First-principles data

[PBEsol] SeZn, under uniaxial strain of +1.5% in the [110] direction: volume per atom = 22.5 Å³/atom; vs experiment: unstrained SeZn (F-43m): volume 22.76 Å³/atom (diffraction)
[r²SCAN] tetragonal PRu2Si (space group No. 123): volume per atom = 12.5 Å³/atom